With r2SCAN meta-GGA, we obtain for BaCl₃ (barium chloride) in P2₁/m a ΔH_f of -2.00 eV per atom.

Calculations on ScNbO₄ (scandium niobium oxide) in Pnc2 with r2SCAN meta-GGA yield a net spin moment of 0.00 μB/atom.

With r2SCAN meta-GGA, we obtain for HgZrO3 in R-3c a ΔH_f of -2.31 eV per atom.

With Boltzmann equation in r2SCAN, we obtain for Li₂Be₂AsP in P4/nmm (temperature: 300) a κ_l,avg (300 K, phonon BTE, r2SCAN) of 6.90 W m⁻¹ K⁻¹.

With r2SCAN meta-GGA, we obtain for the Zr-Cd compound ZrCd₃ in Pm3̄m a ΔH_f of -0.14 eV per atom.

Experimentally, UO3 (Pm-3m) has a volume of 18.06 Å³/atom (diffraction). Calculations on alpha-UO₃ in P3̄m1 with r2SCAN+D4 yield a mean atomic volume of 12.7 Å^3/atom.

Calculations on KIrSeS in P3m1 with r2SCAN meta-GGA yield a D_calc of 6.53 g/cm3, an energy above the lowest-energy combination of other phases of -32 meV per atom and an E_coh of 4.17 eV per atom.

Calculations on Ba₂SnNbO₆ (barium tin niobium oxide) in Fm3̄m with r2SCAN meta-GGA yield a net spin moment of 0.00 μB/atom.